## MgAl2Se4 (space group Cccm)
hybrid DFT (HSE06) results
calculated smallest direct gap: 2.493 eV

## tetragonal AgCuZnSiSe4 (space group No. 82), under biaxial strain of -0.5% in the (100) plane
hybrid DFT (HSE06) results
calculated smallest direct gap: 1.436 eV
E_strain: 0.242 meV/atom
mean in-plane normal stress in the tension-positive convention: -0.346 GPa

## monoclinic potassium gold iodide K5AuI4 (space group No. 12)
hybrid DFT (HSE06) results
calculated smallest direct gap: 3.935 eV

## rhombohedral thallium bismuth telluride (TlBiTe2) (space group No. 160)
HISS results
calculated smallest direct gap: 1.023 eV

## trigonal calcium beryllium arsenide CaBe2As2 (space group No. 164)
TASK results
calculated smallest direct gap: 2.453 eV

## orthorhombic GeSi5 (space group No. 44), uniaxial strain ∥ [010]: -2.25%
SOGGA11-X results
calculated smallest direct gap: 3.376 eV

## MgAs2 (space group Pna21)
HISS+SOC results
calculated smallest direct gap: 2.186 eV

## orthorhombic tin monoselenide (space group No. 62), +1.6% [100] uniaxial strain, lateral dimensions fixed
hybrid DFT (HSE06) results
calculated smallest direct gap: 1.388 eV
experimental value: unstrained SnSe (orthorhombic layered, Pnma): smallest direct gap 1.06 eV (single crystal, 300 K, spectroscopic ellipsometry)